Calculated properties

[r²SCAN+SOC] Ta₂Cl (space group C2/m): D(E) averaged from about 0.2 eV below to about 0.2 eV above EF = 0.684 states/eV per atom, mean Fermi velocity ⟨vF⟩ = 3.850 10⁵ m/s
[PET-OMAD-S+D3(BJ) (machine-learned potential)] pyrargyrite Ag3SbS3 (space group R3c), -2.4% biaxial strain in the (0001) plane: mean atomic volume = 19.7 A^3/atom [observed: unstrained Ag3SbS3 (R3c): volume 21.91 Å³/atom (diffraction)]
[PET-OMat-S (machine-learned potential)] CdBr₂, two-dimensional crystal, +0.75% in-plane biaxial strain: lowest ω_opt(Γ) (< 0 if imaginary) = 68.61 cm⁻¹
[PET-OMAD-S (machine-learned potential)] PtSe₂, two-dimensional crystal: lowest ω_opt(Γ) (< 0 if imaginary) = 177.8 cm⁻¹
[PBEsol] SnNiCuPd (space group F4̄3m), pressure: 2.5 GPa: mean atomic volume = 14.0 A^3/atom
[PBE] Nb₂HfPb₃O₉ (space group Cmmm), biaxial ε∥ = +2.4%, (001) plane: mean atomic volume = 14.4 A^3/atom
[PBEsol] Cd₂SeTe (space group P4̄m2): calculated minimum direct band gap = 0.402 eV
[PET-OMAD-S (machine-learned potential)] Ga3AlN4 (space group Cm), -1.2% uniaxial strain along [001]: strain energy Es = 1.399 meV/atom, uniaxial stress (tension positive) = -3.321 GPa
[PBE+D3(BJ)] Al₂NP (space group P6̄m2): a-axis length = 3.654 Å, lattice constant c = 5.514 Å, crystallographic density Dx = 2.577 g/cc, average nearest-neighbor distance = 2.110 Å
[r²SCAN+SOC] HgCdBeSe₃ (space group P3m1): harmonic average of the effective mass of holes over crystal directions = 0.173 m₀
[r2SCAN] Hg₄STe₃ (space group Pmm2) (remark: without LO-TO splitting): highest optical phonon frequency at Γ = 224 cm⁻¹
[PBE] CdHgCs₄Te₂ (space group R3̄m), +2% biaxial (0001) strain at constant perpendicular cell length (remark: doubtful: the k-points may have missed a band edge, or a crossing of bands): electron effective mass = 0.35 m₀
[PBEsol] TaAlBa₂O₆ (space group P4/mmm) (remark: doubtful): harmonic average of the effective mass of holes over crystal directions = 1.487 m₀
[PET-OMAD-S+D3(BJ) (machine-learned potential)] Al₂GaInSb₄ (space group P4̄m2): bulk modulus = 52 GPa
[rev-vdW-DF2] CrAsBr (space group P6̄m2), lattice fixed to that of MoAsBr: average nearest-neighbor distance = 2.504 Å, ⟨dNN⟩ (Cr site, 6-fold coordination) = 2.504 Å
[PBE] Sr₂RbCsCl₆ (space group Amm2), biaxial ε∥ = +1%, (001) plane: strain energy Es = 0.316 meV/atom, average in-plane normal stress (+ tensile, − compressive) = 0.267 GPa
[SevenNet-l3i5 (machine-learned potential)] InSc₃N₄ (space group C2/m), pressure: 1.5 GPa: mean atomic volume = 11.8 A^3/atom
[r2SCAN] Al₂GaIn₃N₆ (space group P3m1), biaxial ε∥ = +1%, (101̄0) plane: strain energy Es = 2.338 meV/atom, average in-plane normal stress (+ tensile, − compressive) = 3.078 GPa
[PBE] alpha-Hf, biaxial ε∥ = -0.75%, (101̄0) plane: D(E) averaged from about 0.2 eV below to about 0.2 eV above EF = 0.772 states/eV per atom, mean Fermi velocity ⟨vF⟩ = 4.025 10⁵ m/s, strain energy Es = 1.535 meV/atom, average in-plane normal stress (+ tensile, − compressive) = -1.598 GPa
[PBEsol] GeS, sheet (remark: doubtful: it relaxed to a cell whose proportions differ from the given one's by over 8%): calculated minimum direct band gap = 1.380 eV
[PET-MAD-S 1.6 (machine-learned potential)] AlGaIn₂N₄ (space group P3m1): formation enthalpy = -0.54 eV per atom
[HSE06@PBE] Ge5SiN8 (space group Pm), -1% uniaxial strain along [010]: calculated band-gap energy = 4.03 eV
[GFN1-xTB (tight binding)] AlGa₂P₃ (space group I4̄m2), biaxial ε∥ = -0.75%, (001) plane (remark: without LO-TO splitting): highest optical phonon frequency at Γ = 391 cm⁻¹
[GFN1-xTB (tight binding)] Ge₇Si (space group Cm): mean atomic volume = 24.0 A^3/atom
[GW (G0W0@PBE)] CaF₂ (space group Fm3̄m), biaxial ε∥ = +0.5%, (111) plane: calculated minimum direct band gap = 11.22 eV [observed: unstrained CaF2 (fluorite, Fm-3m): smallest direct gap 11.7 eV (single crystal, Γ15-Γ1 interband transition, above exciton peak, reflection spectra)]
[PBEsol] La2VMoN4 (space group P-6m2), +3% biaxial strain in the (0001) plane, other dimensions held: calculated band-gap energy = 0.00 eV
[PBE] Fe2Pt3Pd3 (space group P4mm), -0.75% biaxial strain in the (001) plane: relative change in the (001) interplanar spacing = 0.936 %
[PET-OMAD-S (machine-learned potential)] NiPtTe₂ (space group R3m), biaxial ε∥ = -1.6%, (0001) plane: strain energy Es = 4.519 meV/atom, average in-plane normal stress (+ tensile, − compressive) = -2.088 GPa
[revTPSS] Ni₂YSi₂ (space group I4/mmm): D(E) averaged from about 0.2 eV below to about 0.2 eV above EF = 0.611 states/eV per atom
[PBE+U] MoCoO₃F₂ (space group Cmcm): magnetic moment = 0.43 μB/atom
[EAM (force field)] B2 MgAu (space group Pm-3m), -3% biaxial strain in the (111) plane: mean atomic volume = 18.3 A^3/atom [observed: unstrained MgAu (Pm-3m): volume 17.48 Å³/atom (diffraction)]
[LDA] AlGaSb₂ (space group P4̄m2): mean atomic volume = 28.1 A^3/atom